First-principles data

NaAgIn2Te4 (I-42m), (100) surface, 12.8 Å film | r2SCAN+rVV10 | surface energy per unit area 0.62 J/m²
SrWO4 (P2/c) | HSE06 (remark: doubtful: it includes the strain energy of another functional's geometry) | ΔHf -2.62 eV per atom; vs lab value: SrWO4 (I41/a): formation enthalpy -1639 kJ/mol (298 K, Barin's thermochemical tables)
NiAs-type cobalt monoantimonide, (11-20) slab, 3.8 Å film | HISS | computed electronic band gap 0.00 eV
BaIS (C2/m) | PBEsol (remark: doubtful) | directionally averaged hole effective mass (harmonic mean) 1.282 mₑ
CaPt2ZnSi (P4/nmm), neutral Pt-on-Si antisite, 30-atom cell | SOGGA | N(E) within ~0.4 eV of EF 0.433 states/eV per atom
AsBaFMg (P4/nmm) | HSE06 | cell length a 4.393 Å | c lattice constant 9.645 Å | ρ 4.559 g/cm^3 | mean NN distance 2.669 Å | minimum atomic pair distance r_min 2.653 Å; vs lab value: a = 4.386, c = 9.592 Å (LaOAgS-type (1111) tetragonal, 293 K, powder XRD)
scandium digermanide (C2/c), neutral Ge monovacancy (VGe) (site 1 of 3), 48-atom cell, Ge-rich | r2SCAN | defect formation enthalpy ΔHf 1.12 eV
Li2O6PdTe (R3), substitutional As on the Te site (AsTe), 1 in 4 | r2SCAN+rVV10 | computed widest gap in the density of states around EF 2.088 eV | computed electronic gap between occupied and empty levels 0.000 eV
Au6Cu (I4/mmm) | EAM (force field) (remark: doubtful: the cells may differ in a second way, such as a distortion that only some of them made, so their differences needn't come from the stated change) | average volume per atom 16.3 Å³/atom
Al2PrSi2 (P-3m1) | HSE06 | computed electronic band gap 0.00 eV
Br5Cs2MoO (I4mm), (1 0 0) slab, 11.2 Å film | PBEsol | computed electronic band gap 0.38 eV
CoIrTa (P63/mmc), (10-10) slab, 14.6 Å film | HSE06 | N(E) within ~0.2 eV of EF 0.398 states/eV per atom
TiVMo2Pd2 (Imma) | PBEsol | average volume per atom 14.7 Å³/atom
FeAlSi (I4mm), neutral Si vacancy, 27-atom cell, from the pure elements | OFR2 (remark: doubtful: it includes the strain energy of another functional's geometry) | defect formation enthalpy ΔHf 0.02 eV
Al5CoSc (P4/mmm), substitutional Fe on the Co site (FeCo), 1 in 4 | LDA | N(E) within ~0.4 eV of EF 0.359 states/eV per atom
τ-manganese aluminum (P4/mmm), substitutional Ta on the Mn site (TaMn), 1 in 16 | r2SCAN | N(E) within ~0.4 eV of EF 0.529 states/eV per atom | spin polarisation near the Fermi level -32.52 % | largest on-site spin moment 3.083 Bohr magnetons
C3HfNb2 (P-3m1), (10-10) slab, 11.0 Å film | LDA | N(E) within ~0.2 eV of EF 0.288 states/eV per atom
Ag2S3Si (P21/c), substitutional Zn on the Ag site (ZnAg) (3-fold site), 1 in 8 | HSE06 | computed widest gap in the density of states around EF 2.248 eV | computed electronic gap between occupied and empty levels 0.000 eV
Pt5Sc2Zn, (100) thin film, about 8 Å thick (on the ordered crystal's own axes), with Ir for the outermost Pt | PBEsol | N(E) within ~0.2 eV of EF 0.539 states/eV per atom
La3ZnIn2 (P-3m1), (10-10) surface, 9.4 Å film | N12 (remark: doubtful: it includes the strain energy of another functional's geometry) | surface energy per unit area 0.91 J/m²
F6Pb2Sr (Immm) | LDA | computed direct band gap 4.582 eV
IrCuZn6 (Pmm2), neutral Zn vacancy (site 2 of 4), 32-atom cell | HSE06 | N(E) within ~0.4 eV of EF 0.242 states/eV per atom
Ir3PtNi4Si8 (Pm), neutral Ni interstitial, 32-atom cell, from the pure elements | HSE06 (remark: doubtful: it includes the strain energy of another functional's geometry) | defect formation enthalpy ΔHf 0.11 eV
SSeW (Pnma), 2D form, 2 layers | rMS-RPBEl | computed electronic band gap 1.51 eV; vs lab value: SSeW (P3m1): optical gap 1.89 eV (film, 1 layer, 4 K, reflectance contrast and photoluminescence)